Calculated properties

1. C2H12F6N6Ti in C2/m, +2.4% biaxial strain in the (001) plane: rVV10 atomic volume 9.8 Å³ per atom
2. Nb₂Sr₂O₇ in Cmc2₁, orthorhombic, ε_[100] = -3%, uniaxial: DFT-PBEsol atomic volume 13.6 Å³ per atom; vs expt.: unstrained Nb2Sr2O7 (Cmc21): volume = 13.58 Å³/atom (diffraction)
3. AlZnCo₂Ir₂Ti₂ in P4̄m2, tetragonal: DFT-PBEsol atomic volume 13.0 Å³ per atom
4. Ru₃Mo₂W₃ in Pm, monoclinic, at 20 GPa: DFT-r2SCAN atomic volume 14.3 Å³ per atom
5. Ga₅AlCu₂Ni₂Ir₂ in I4mm, tetragonal: DFT-r2SCAN atomic volume 13.0 Å³ per atom
6. GaNiMg₂O₆ in R3, rhombohedral, under biaxial strain of +0.5% in the (0001) plane: MACE-MPA-0 (machine-learned potential) atomic volume 10.0 Å³ per atom
7. TiCd₆O₈ in Fm3̄m, cubic: DFT-r2SCAN atomic volume 13.6 Å³ per atom
8. C14H4Cl6N4 in P-1: PBEsol+D3 atomic volume 13.1 Å³ per atom
9. rocksalt SnTe in Fm3̄m, cubic, ε_[111] = +0.5%, uniaxial: DFT-PBEsol atomic volume 30.9 Å³ per atom; vs expt.: unstrained SnTe (Fm-3m): volume = 31.11 Å³/atom (diffraction)
10. Ga₅NiPdSr in Imm2, orthorhombic: DFT-PBEsol atomic volume 17.8 Å³ per atom
11. AgY₂ in P6̄2m, hexagonal, at 2 GPa: DFT-PBEsol atomic volume 25.5 Å³ per atom
12. Y2Ni5Si2 in P4/mmm: DFT-HSE06 atomic volume 14.5 Å³ per atom
13. GaAu in P2₁/m, monoclinic: optPBE-vdW (remark: doubtful: it relaxed to a cell whose proportions differ from the given one's by over 8%) atomic volume 19.2 Å³ per atom; vs expt.: GaAu (Pnma): volume = 17.14 Å³/atom (diffraction)
14. Ca2PtO4 in Cmmm, at 6 GPa: DFT-PBEsol atomic volume 13.6 Å³ per atom
15. AgCO₃ in R3̄c, rhombohedral, under biaxial strain of +3% in the (0001) plane: DFT-PBEsol atomic volume 11.4 Å³ per atom
16. CuAu₂Sb₄ in R3̄m, rhombohedral: HISS atomic volume 24.0 Å³ per atom
17. Ni₆PdIr₂Pt₃ in Pmm2, orthorhombic: DFT-HSE06 (remark: doubtful: the cell isn't fully relaxed) atomic volume 13.3 Å³ per atom
18. Y3ScO6 in R3, -1.6% uniaxial strain along [0001]: DFT-HSE06 atomic volume 13.6 Å³ per atom
19. W₂HfSe₈ in P3̄m1, trigonal: HSE06+D3 atomic volume 29.7 Å³ per atom
20. C11b AlCr₂ in I4/mmm, tetragonal, at 2 GPa: DFT-r2SCAN atomic volume 12.2 Å³ per atom
21. AuNi₂Hf₂ in P4/mbm, tetragonal, under biaxial strain of -1% in the (100) plane: DFT-PBEsol atomic volume 15.4 Å³ per atom
22. Mg₂PdFeN in P4/mmm, tetragonal: MACE-MPA-0 (machine-learned potential) atomic volume 13.3 Å³ per atom
23. Co₄Ge in C2/c, monoclinic: DFT-r2SCAN (remark: doubtful) atomic volume 11.4 Å³ per atom
24. TaCo6Cu in P4/mmm, +1% uniaxial strain along [001]: EAM (force field) atomic volume 11.9 Å³ per atom